First-principles data

crystal, symmetry, functional, cell volume per atom [Å3/atom], observed
Cu16CdZn7Si7PoTe32, P-42m, HSEsol, 26.6, -
ZnCu3Ni9V3, P21/m, r²SCAN, 11.1, -
MoO3 (molybdenum(VI) oxide), P213, r2SCAN+U, 12.8, MoO3 (Pnma): volume = 12.69 Å³/atom (diffraction)
IrPd11Au4Sn12Sb4, Cm, r²SCAN, 20.8, -
CaCdBeSO4F4, I-4m2, r²SCAN, 11.9, -
Ta2O5, C2/m, r²SCAN, 12.7, Ta2O5 (Pmmm): volume = 12.73 Å³/atom (diffraction)
Al3GaGe4As4O24, P-3, r2SCAN+rVV10, 9.1, -
YNb2C3, P-3m1, r²SCAN, 12.5, -
MgLi2O2, P-3m1, r²SCAN, 8.4, -
KSiF5, Cm, r2SCAN+rVV10, 17.6, -
Sn26Pd27Ti25, R3, r²SCAN, 19.6, -
Ca2YAu2O4Cl, P-3m1, r²SCAN, 17.9, -
CuScGe, P-62m, HSE, 16.3, -
Bi2YTm, R-3m, r²SCAN, 30.9, -
V2W3MoO17, P-1, r²SCAN, 13.9, -
Y2O2Te (yttrium oxytelluride), I4/mmm, r2SCAN+rVV10, 18.9, -